Computed values

We ran rigid-ion Morse (force field) on tetragonal SrSnO3 (space group I4/mcm) (-1.5% biaxial strain in the (100) plane) and found that its atomic volume is 13.1 Å3/atom. As measured, unstrained SrSnO3 (Pnma) has a volume of 13.13 Å³/atom (diffraction).
We ran PET-OMAD-S (machine-learned potential) on Ag3Cu3Sn2 (space group Pm) (+0.75% biaxial strain in the (001) plane) and found that its atomic volume is 16.1 Å3/atom.
We ran PET-MAD-S 1.6 (machine-learned potential) on NaGeNO (space group Pca21) and found that its atomic volume is 12.9 Å3/atom.
We ran r2SCAN on SnCaHf2O6 (space group Amm2) and found that its atomic volume is 13.9 Å3/atom.
We ran PBEsol on Sn2Ge2SeS2Te (space group P1) and found that its atomic volume is 24.2 Å3/atom.
We ran PBEsol+U on CuAlAsCl (space group R3m) (-1.2% biaxial strain in the (0001) plane) and found that its atomic volume is 20.9 Å3/atom.
We ran PET-OMAD-S (machine-learned potential) on CaF2-type CoSi2 (-1.5% biaxial strain in the (001) plane) and found that its atomic volume is 12.3 Å3/atom. Experiment gives unstrained CoSi2 (Fm-3m) a volume of 12.87 Å³/atom (diffraction).
When CsSnF3 (space group Pm-3m) is calculated with r2SCAN, the atomic volume is 21.3 Å3/atom. When CsSnF3 (P21/c) is measured, the volume is 22.72 Å³/atom (296 K, diffraction).
When PbGe (space group F-43m) is calculated with PET-MAD-S 1.6 (machine-learned potential), the atomic volume is 32.3 Å3/atom.
We ran SevenNet-l3i5 (machine-learned potential) on β-Si3N4 (space group P63/m) (at 10 GPa) and found that its atomic volume is 10.2 Å3/atom. As measured, Si3N4 (P63/m) at ambient pressure has a volume of 10.42 Å³/atom (diffraction).
When Ba2In2O5 (space group I4/mmm) is calculated with MACE-MPA-0 (machine-learned potential), the atomic volume is 17.9 Å3/atom. Experiment gives Ba2In2O5 (Ima2) a volume of 16.97 Å³/atom (diffraction).
We ran LDA on SnWO5 (space group I4mm) and found that its atomic volume is 18.2 Å3/atom.
When AgYS2 (space group R-3m) is calculated with PBEsol, the atomic volume is 20.3 Å3/atom.
When Al2NP (space group R3m) (+2% biaxial strain in the (0001) plane) is calculated with PET-OMat-S+D3(BJ) (machine-learned potential), the atomic volume is 15.2 Å3/atom.
When TbAs (space group Fm-3m) (+1% uniaxial strain along [110]) is calculated with PBEsol, the atomic volume is 24.0 Å3/atom. Measurements on unstrained TbAs (Fm-3m) find a volume of 24.69 Å³/atom (diffraction).
When ZrS2 (space group I41/amd) is calculated with LDA, the atomic volume is 22.0 Å3/atom.
When Al3As2Sb (space group P3m1) (-1% biaxial strain in the (0001) plane) is calculated with PBEsol, the atomic volume is 24.6 Å3/atom.
We ran PET-MAD-S 1.6 (machine-learned potential) on VGeSi (space group I4mm) and found that its atomic volume is 13.3 Å3/atom.
We ran r2SCAN on ordered Si0.5Ge0.5 (space group P63/mmc) and found that its atomic volume is 17.9 Å3/atom.
When K2PtCl4 (space group P4/mmm) is calculated with r²SCAN+rVV10, the atomic volume is 28.0 Å3/atom. In the lab, it shows a volume of 29.23 Å³/atom (diffraction).
When LaLuCu2O4 (space group C2/m) is calculated with SevenNet-0 (machine-learned potential), the atomic volume is 16.4 Å3/atom.
When Cu2PbGeS4 (space group I-4) is calculated with PET-MAD-S 1.6 (machine-learned potential), the atomic volume is 21.7 Å3/atom.
We ran SevenNet-l3i5+D3(BJ) (machine-learned potential) on Cs2TlBiBr6 (space group Fm-3m) (-2.25% biaxial strain in the (001) plane) and found that its atomic volume is 40.4 Å3/atom.
When Zr2CTe (space group P63/mmc) is calculated with SevenNet-0 (machine-learned potential), the atomic volume is 18.5 Å3/atom.